Simulation summary

GLLB-SC gives trigonal CdZn3O4 (cadmium zinc oxide) [No. 156] ([0001] axis strained uniaxially by +1.5%) a computed band gap of 1.4 eV. In experiments on CdZn3O4 (alloy, P63mc), the band gap is 2.46 eV (film, near-band-edge luminescence).

HSEsol gives cubic BaSrTi2O6 (barium strontium titanium oxide) [No. 225] a computed band gap of 3.1 eV. In experiments on Ba0.5Sr0.5TiO3 (alloy, Pm-3m), the optical gap is 3.05 eV (film, spin-coated at 5500 rpm on Si(100), annealed 850 C, reflectance Tauc plot).

GGA-PBEsol predicts that tetragonal ZrAuSiAs [No. 129] has a computed band gap of 0.0 eV.

DFT-LDA gives monoclinic Ga5AlN6 (gallium aluminum nitride) [No. 8] a computed band gap of 2.3 eV.